First-principles data

monoclinic Pb₄GeSe₃Te₂ (No. 8)
functional: PBE
calculated bandgap: 0.48 eV

hexagonal ZnS (No. 194)
functional: vdW-DF-cx
mean atomic volume: 16.2 Å³/atom
expt.: ZnS (16-layer polytype, P63mc): volume = 19.78 Å³/atom (diffraction)